{"formula": "Hg6S5Se", "sg": "P-4m2", "xc": "DFT-PBEsol", "V/N [Å³/atom]": 25.9}
{"formula": "HfZr3O8", "sg": "Amm2", "case": "10 GPa", "xc": "DFT-PBE", "remark": "doubtful", "hole effective mass (harmonic mean over directions) [m0]": 1.188}
{"formula": "Ag2In", "sg": "P6_3/mmc", "xc": "vdW-DF-C09", "V/N [Å³/atom]": 18.7}
{"formula": "Ruddlesden-Popper Sr2TiO4", "case": "10 GPa", "xc": "DFT-PBEsol", "V/N [Å³/atom]": 12.6, "experiment": "Sr2TiO4 (I4/mmm) at ambient pressure: volume 13.58 Å³/atom (diffraction)"}
{"formula": "GeC", "sg": "R-3m", "xc": "DFT-PBE", "remark": "without LO-TO splitting", "highest phonon wavenumber at q = 0 (without LO–TO splitting) [cm⁻¹]": 919}
{"formula": "Nb3MoS8", "sg": "P-6m2", "xc": "vdW-DF-cx", "maximum site-projected spin moment [μB]": 0.000}
{"formula": "MgAl2N2F2", "sg": "F-43m", "xc": "DFT (r2SCAN)", "unit-cell parameter a [angstrom]": 8.475, "mass per unit volume [g/cc]": 3.148, "average distance from each atom to its closest neighbor [angstrom]": 1.959}
{"formula": "HfSi", "sg": "Cmmm", "xc": "DFT-PBEsol", "V/N [Å³/atom]": 17.1, "experiment": "HfSi (Pnma): volume 16.97 Å³/atom (diffraction)"}
{"formula": "NbTe2", "case": "two-dimensional structure", "xc": "DFT-PBEsol", "WF [eV]": 5.06}
{"formula": "Pb2Ti2P3F3", "sg": "Pmmm", "xc": "DFT-PBEsol", "maximum first-shell bond length around lead [angstrom]": 3.159}
{"formula": "HfZrSiO6", "sg": "P3m1", "case": "lattice parameters set to HfZrTiO6 values", "xc": "GW (G₀W₀@PBE)", "calculated lowest direct bandgap [eV]": 3.769}
{"formula": "Si3GeO8", "sg": "C2", "xc": "DFT-PBEsol", "hole effective mass (harmonic mean over directions) [m0]": 2.408}
{"formula": "Ti3Ta2Nb3C4", "sg": "P3m1", "case": "+3.6% biaxial strain in the (0001) plane", "xc": "DFT (r2SCAN)", "density of states N(E) averaged over approximately E_F ± 0.4 eV [states/eV per atom]": 0.690, "ΔE vs. the undeformed cell [meV per atom]": 48.70, "avg. in-plane stress (+ = tension) [GPa]": 14.92}
{"formula": "Mo8Se3Te", "sg": "P3m1", "xc": "DFT-PBE", "remark": "doubtful: it includes the strain energy of another functional's geometry", "formation energy per atom [eV atom⁻¹]": 0.27}
{"formula": "Na5Cr2F13", "sg": "C2/m", "xc": "PBE+U", "maximum site-projected spin moment [μB]": 2.100}
{"formula": "rock-salt LiCl", "sg": "Fm-3m", "xc": "HSE06@PBE", "calculated electronic band gap [eV]": 7.76, "experiment": "band gap 9.4 eV (rock salt, mostly low-temperature values)"}
{"formula": "LaLuO3", "sg": "P3m1", "xc": "DFT-PBEsol", "θ_D from the mean sound velocity [K]": 271.4}
{"formula": "MgZn2S2Se", "sg": "P3m1", "case": "+3% biaxial strain in the (0001) plane", "xc": "revPBE", "V/N [Å³/atom]": 23.8}
{"formula": "CuFeP", "sg": "P-62m", "xc": "DFT-PBE", "unit-cell parameter a [angstrom]": 6.004, "length of lattice vector c [angstrom]": 3.457, "mass per unit volume [g/cc]": 6.940, "average distance from each atom to its closest neighbor [angstrom]": 2.304, "distance from phosphorus to the closest atom in its first coordination shell [angstrom]": 2.255, "maximum first-shell bond length around phosphorus [angstrom]": 2.526}
{"formula": "Si5GeN8", "sg": "Pm", "case": "ε_biax = +3% in the (001) plane", "xc": "DFT-PBE", "hole effective mass (harmonic mean over directions) [m0]": 1.068, "avg. in-plane stress (+ = tension) [GPa]": 11.93}
{"formula": "ZrHfSi4", "sg": "F222", "xc": "DFT-PBEsol", "density of states N(E) averaged over approximately E_F ± 0.2 eV [states/eV per atom]": 0.319}
{"formula": "Ti3Mo3C2N4", "sg": "P-3m1", "xc": "DFT (LDA)", "density of states N(E) averaged over approximately E_F ± 0.4 eV [states/eV per atom]": 0.462}
{"formula": "HfTiO4", "sg": "P-4m2", "xc": "DFT-PBEsol", "remark": "without LO-TO splitting", "highest phonon wavenumber at q = 0 (without LO–TO splitting) [cm⁻¹]": 701}
{"formula": "A-type Lu2O3", "sg": "P-3m1", "case": "ε_biax = -0.75% in the (0001) plane", "xc": "PBE+D3", "ΔE vs. the undeformed cell [meV per atom]": 1.270, "avg. in-plane stress (+ = tension) [GPa]": -2.121}